Computed values

| Crystal | Space group | Method | Result | experiment |
|---|---|---|---|---|
| FeEuCaSbO$_{6}$ | Pm | HSE06 hybrid DFT | size of the largest magnetic moment inside any europium atomic sphere 6.42 Bohr magnetons; size of the largest magnetic moment inside any iron atomic sphere 4.05 Bohr magnetons | - |
| MoIn$_{3}$O$_{7}$ | P2$_{1}$ | HSE06 hybrid DFT | size of the largest magnetic moment inside any molybdenum atomic sphere 0.46 Bohr magnetons | - |
| C$_{10}$H$_{18}$Cu$_{3}$N$_{4}$O$_{16}$P$_{4}$ | P$\bar{1}$ | HSE06 hybrid DFT | size of the largest magnetic moment inside any copper atomic sphere 0.79 Bohr magnetons | - |
| K$_{3}$NpO$_{8}$ | P2$_{1}$/c | HSE06 hybrid DFT | size of the largest magnetic moment inside any oxygen atomic sphere 0.34 Bohr magnetons | - |
| Cr$_{2}$LiCs$_{3}$Br$_{9}$ | P$\bar{3}$m1 | HSE06 hybrid DFT | size of the largest magnetic moment inside any chromium atomic sphere 3.29 Bohr magnetons | - |
| KFeH$_{2}$P$_{2}$O$_{6}$ | P6$_{3}$mc | HSE06 hybrid DFT | size of the largest magnetic moment inside any iron atomic sphere 4.13 Bohr magnetons | - |
| Mn$_{2}$CsO$_{4}$ | Pmmn | HSE06 hybrid DFT | size of the largest magnetic moment inside any manganese atomic sphere 3.33 Bohr magnetons | - |
| CoTiP$_{2}$O$_{8}$ | P1 | HSE06 hybrid DFT | size of the largest magnetic moment inside any cobalt atomic sphere 2.70 Bohr magnetons | - |
| W$_{2}$CuLi$_{2}$O$_{8}$ | P$\bar{1}$ | HSE06 hybrid DFT | size of the largest magnetic moment inside any copper atomic sphere 0.77 Bohr magnetons | ordered moment = 0.65 μB (for Cu, 1.5 K, neutron powder diffraction) |
| Cr$_{2}$NiCuO$_{8}$ | C2/m | HSE06 hybrid DFT | size of the largest magnetic moment inside any nickel atomic sphere 1.68 Bohr magnetons; size of the largest magnetic moment inside any copper atomic sphere 0.76 Bohr magnetons | - |
| Mn$_{2}$I$_{3}$Cl | C2/m | HSE06 hybrid DFT | size of the largest magnetic moment inside any manganese atomic sphere 4.52 Bohr magnetons | - |
| Pd$_{2}$Ac$_{5}$O$_{12}$ | C2/m | HSE06 hybrid DFT | size of the largest magnetic moment inside any oxygen atomic sphere 0.14 Bohr magnetons; size of the largest magnetic moment inside any palladium atomic sphere 0.12 Bohr magnetons | - |